At the HISS level, N5Nb4Ti [No. 38] shows a density of states within about 0.2 eV of the Fermi level of 0.329 states/eV per atom.
According to DD-RSH-CAM, tin dichloride [No. 12] (under biaxial strain of +1.2% in the (100) plane) has a computed band gap of 3.28 eV. In the lab, unstrained SnCl2 (Pnma) shows a band gap of 3.9 eV (300 K, diffuse reflectance).